HSE06 run on Zn2Cu9 (space group C2/m, monoclinic) (remark: doubtful: it includes the strain energy of another functional's geometry) finished: formation energy = -0.05 eV atom⁻¹
r²SCAN run on Sc5SiSeS3 (space group Cm) finished: DOS within ~0.2 eV of EF = 0.437 states/eV per atom
r2SCAN+D3(BJ) run on Al2TeS4 (space group C2/m, monoclinic) finished: electron band mass = 0.43 m_0
HSEsol run on TlGaTe2 (thallium gallium telluride) (space group I4/mcm, tetragonal) finished: calculated band gap = 0.61 eV [lab value: band gap = 0.84 eV (thermal gap from electrical transport)]
PBEsol0 run on SnNa2S2Te (space group Imm2, orthorhombic), fixed Ag2SnS2Te cell finished: calculated band gap = 3.20 eV
r²SCAN run on ZnPo (zinc polonide) (space group P63mc, hexagonal), under biaxial strain of +2% in the (0001) plane finished: mean atomic volume = 32.6 A^3/atom [lab value: unstrained ZnPo (F-43m): volume = 31.39 Å³/atom (diffraction)]
PBEsol+DMFT run on Rb2MgMnF6 (space group P4/mmm), +0.5% biaxial strain in the (001) plane (remark: not the ground state) finished: calculated band gap = 7.25 eV
HSE06 run on Sn2AlCo2 (space group P-3m1, trigonal), under biaxial strain of +2% in the (10-10) plane finished: DOS within ~0.2 eV of EF = 0.248 states/eV per atom, strain energy Es = 9.811 meV atom⁻¹, mean in-plane normal stress in the tension-positive convention = 4.894 GPa
r²SCAN run on NiGe (nickel germanide) (space group P213, cubic), uniaxial [111] strain of -2% (remark: doubtful: the average over energy may be far from the value at the Fermi level itself, and can even change the other way) finished: DOS within ~0.2 eV of EF = 0.383 states/eV per atom
PET-OMAD-S (machine-learned potential) run on Ag3Ni2Y3 (space group P-62m, hexagonal), under biaxial strain of -2% in the (0001) plane finished: strain energy Es = 5.388 meV atom⁻¹, mean in-plane normal stress in the tension-positive convention = -2.299 GPa
r2SCAN+D3(BJ) run on ZrSSe (space group Pmn21, orthorhombic) finished: hole conductivity effective mass (directional harmonic mean) = 0.340 m_0, GH = 20.45 GPa, modulus of elasticity (Hill average) = 51.27 GPa, polycrystalline Poisson's ratio ν (Hill average) = 0.254
Stillinger-Weber (force field) run on CdHg3Zn4Te8 (space group P3m1) finished: elastic constant C44 = 14.65 GPa, polycrystalline Poisson's ratio ν (Hill average) = 0.334, polycrystalline longitudinal sound velocity = 3.285 km/s, transverse wave speed cT in a polycrystalline solid = 1.642 km/s, ΘD (elastic) = 174.7 K
r2SCANh run on GeP4S7 (space group P-3m1, trigonal) finished: calculated band gap = 0.59 eV
r²SCAN run on BiSnPd2In (space group C2/m, monoclinic) finished: mean first-shell distance at the Pd site = 2.816 angstrom
LDA run on C6H14As4O4Te2 (space group P-1) finished: calculated direct band gap = 0.660 eV
LDA run on C6H2Br4 (space group P21/c, monoclinic) finished: electron band mass = 1.57 m_0